Computed values

crystal & symmetry & system & functional & remark & result & expt. \\
\hline
CrS & P6$_3$/mmc, no. 194 & - & HSE06 hybrid DFT & not the ground state & mean atomic volume 17 A^3/atom & volume = 14.81 Å³/atom (diffraction) \\
Ge5Te6 & R-3m & +2% biaxial strain in the (0001) plane & r2SCAN+rVV10 & doubtful: two programs disagree under rev-vdW-DF2 & distance from Te to its farthest first-shell neighbor 3.167 angstrom & - \\